Computed values

Calculations on O6Ru2Sr (#162) (+0.75% [1-100]/[0001] shear strain) with DFT-r2SCAN yield a strain energy per atom of 0.093 meV atom⁻¹ and a tangential stress of 0.290 GPa.
With AM05, we obtain for InLi3 (#225) (under an applied pressure of 3 GPa) a mean atomic volume of 16.5 Å³/atom.
With vdW-DF-cx, we obtain for delafossite CoO2Pd a mean density of states in a window of roughly ±0.2 eV centred on EF of 0.201 states/eV per atom and a ⟨vF⟩ of 4.347 10⁵ m/s.
With PBEsol+DMFT, we obtain for Ir3Mn (#123) (under biaxial strain of +0.75% in the (110) plane) (remark: not the ground state) a largest lasting magnetic moment of any d shell in the paramagnetic regime of 1.750 μ_B, a maximum equal-time d-shell moment of 2.618 μ_B and a m*/m_band of 2.461.
With HSE06+D3, we obtain for CClF3 (Cmc21) a computed bandgap of 8.69 eV.
With OFR2, we obtain for Ti2Ni3Pd3 (C222) a mean atomic volume of 13.1 Å³/atom.
With DFT-HSE06, we obtain for CaGa2S4 (#66) a computed bandgap of 3.80 eV. Experiment gives CaGa2S4 (orthorhombic, Fddd) a band gap of 4.2 eV.
With PET-OMat-S (machine-learned potential), we obtain for PdPtIn2 (Immm) a mean atomic volume of 18.2 Å³/atom.
Calculations on InSnZr (#63) with DFT-PBEsol yield a mean atomic volume of 22.1 Å³/atom.
Calculations on ScSi (Pnma) with r2SCAN-L yield a mean atomic volume of 17.9 Å³/atom.
Calculations on GeNb2SiTi2 (#99) with DFT-PBEsol yield a mean atomic volume of 15.7 Å³/atom.
With HSE06+D3(BJ), we obtain for Hf3Se2 (#139) a mean density of states in a window of roughly ±0.2 eV centred on EF of 0.259 states/eV per atom, a shear modulus (VRH average) of 75.85 GPa, a Young's modulus (Voigt–Reuss–Hill average) of 182.1 GPa, an elastic constant C11 of 235.3 GPa, an elastic constant C12 of 115.0 GPa and an elastic constant C13 of 53.09 GPa.
Calculations on wurtzite MgTe (under biaxial strain of -1.5% in the (0001) plane) with HSE12s yield a computed minimum direct band gap of 3.350 eV, a strain energy per atom of 3.246 meV atom⁻¹ and a mean in-plane stress (negative in compression) of -1.089 GPa. Experiment gives unstrained MgTe (β, wurtzite, P63mc) a band gap of 3.49 eV (direct).
With DFT-HSE06, we obtain for ClKN2Na (#12) a formation energy from the elements of -0.70 eV per atom.
With DFT-HSE06, we obtain for Ti2RhPtGa2 (P-6m2) a bulk modulus B of 179 GPa.
With DFT-PBEsol, we obtain for Bi2KNbO6 (#12) (remark: doubtful) a CBM effective mass of 1.43 m0.
Calculations on CuNb2O6 (#2) with PBEsol+SOC (remark: not the ground state) yield a net spin moment of 0.11 Bohr magnetons per atom.
With DFT-r2SCAN, we obtain for AuBa2P (#225) a softest optical mode frequency at q = 0 (negative if unstable) of 63.48 cm⁻¹, a direction-averaged lattice contribution to the thermal conductivity at 300 K of 1.293 W/m·K and an isotropic average of the lattice thermal conductivity tensor at 300 K in the absence of isotopic disorder of 1.295 W/m·K.
With DFT (LDA), we obtain for F3Ir (#167) a formation energy from the elements of -1.48 eV per atom. Experiment gives it a formation enthalpy of -1013 kJ/mol for Ir2F6, or -1.312 eV/atom (0 K).
Calculations on CuNi3Si2 (#191) with MACE-MPA-0 (machine-learned potential) yield a mean atomic volume of 13.2 Å³/atom.
Calculations on Cu2S3Zr (#12) with DFT-PBEsol (remark: without LO-TO splitting) yield a highest-frequency Γ mode without LO–TO splitting of 358 cm⁻¹.
Calculations on alpha-Sn (Fd-3m) (+4.5% biaxial strain in the (001) plane) with DFT-PBEsol yield a mean atomic volume of 36.4 Å³/atom. When unstrained Sn (Fd-3m) is measured, the volume is 34.19 Å³/atom (diffraction).
Calculations on CdNiC2O6 (R-3) (-2% biaxial strain in the (0001) plane) with DFT (LDA) yield a largest atomic spin magnetic moment of 1.552 μ_B.
Calculations on InAl2N3 (Imm2) with DFT-HSE06 yield a computed minimum direct band gap of 3.000 eV.
With DFT-r2SCAN, we obtain for Cl4In2Zn (#12) a computed minimum direct band gap of 2.802 eV.
With DFT (LDA), we obtain for Mg3O4Zn (#12) (remark: doubtful: it includes the strain energy of another functional's geometry) a formation energy from the elements of -2.76 eV per atom.
With WC, we obtain for TiMo2Ru (I4/mmm) a mean density of states in a window of roughly ±0.2 eV centred on EF of 0.519 states/eV per atom.
Calculations on CdCsNaO2 (#12) with MACE-MPA-0 (machine-learned potential) yield a softest optical mode frequency at q = 0 (negative if unstable) of 16.59 cm⁻¹.
With DFT-HSE06, we obtain for Ca2Cu4Se3S (Cm) an average distance from S to its 4 nearest neighbors of 2.409 Å and an average distance from Se to its 4 nearest neighbors of 2.513 Å.
Calculations on B2CdO4 (#66) (ε_[100] = -0.8%, uniaxial) with PET-OMat-S (machine-learned potential) yield a mean atomic volume of 9.8 Å³/atom.
Calculations on B2NP (#156) with DFT-HSE06 yield a lattice parameter along the a axis of 2.874 Å, a unit cell dimension c of 4.843 Å, a volumetric mass density of 3.193 g/cm^3, a mean NN distance of 1.687 Å, a distance from nitrogen to the closest atom in its first coordination shell of 1.589 Å and a maximum first-shell N–neighbour separation r_max of 1.730 Å.
With DFT-r2SCAN, we obtain for AsBO3Sr3 (#194) a CBM effective mass of 0.28 m0.